DFT results

## CuCd2AlTe4 (I-42m)
hybrid DFT (HSE06) results
computed band gap: 1.81 eV

## SrIrSi (P4/nmm)
r2SCAN+rVV10 results
density: 7.16 g/cm³
energy above competing phases: -10 meV/atom
cohesive energy: 5.59 eV/atom
states at Fermi level: 0.44 per eV per atom

## LiSCN (C2/m)
r2SCAN+rVV10 results
volume: 16.9 Å³/atom

## TiMoH3 (Cmme)
DFT (r2SCAN) results
remark: the magnetic order is undecided
largest atomic moment: 0.12 μB
magnetisation: 0.06 T
size of the spin polarisation at Fermi level: 0.0 %
lead of parallel spins over the best other order: 2 meV per magnetic atom

## Pd5Ga3 (Cmmm)
a learned potential, at 300 K with vibrations, on a structure that the potential relaxed and DFT didn't results
volume at 300 K with vibrations by a learned potential: 14.49 Å³ per atom
expt.: Pd5Ga3 (Pbam): volume 14.35 Å³/atom (diffraction)

## LiMgBi (F-43m)
r2SCAN+rVV10 results
volume: 22.7 Å³/atom

## CuTe (Cmcm)
r2SCAN+rVV10 results
energy of formation: -0.06 eV/atom
expt.: CuTe (Pmmn): formation enthalpy -23.19 kJ/mol, or -0.1202 eV/atom (powder, 298 K, high-speed emf)

## La2Ir3Ge4 (Cmcm)
a learned potential, quasi-harmonic to first order, on a structure that the potential relaxed and DFT didn't results
thermal expansion along c at 300 K by a learned potential: 7.9 10⁻⁶/K

## K2S2 (P-62m)
hybrid DFT (HSE06) results
computed band gap: 2.57 eV

## Rb2Te3 (Pnma)
DFT (r2SCAN) results
density: 4.39 g/cm³
energy above competing phases: -28 meV/atom
cohesive energy: 2.54 eV/atom

## Cs2AgGeCl5 (C2/m)
DFT (r2SCAN) results
remark: or more
electron mass in the heaviest direction: 50 mₑ
hole mass in the heaviest direction: 50 mₑ

## LiPt2Zn (I4/mmm)
DFT (r2SCAN) results
net moment: 0.00 μB/atom

## K2TiO2S (C2/c)
hybrid DFT (HSE06) results
volume: 19.6 Å³/atom

## Ba2H2Te (I4/mmm)
G0W0 with spin-orbit coupling results
computed band gap: 2.96 eV

## Na4BaSb2 (R-3m)
hybrid DFT (HSE06) results
computed least direct gap: 1.39 eV

## Na3H3TeSe2 (P3m1)
r2SCAN+rVV10 results
density: 3.25 g/cm³
energy above competing phases: 40 meV/atom
cohesive energy: 2.66 eV/atom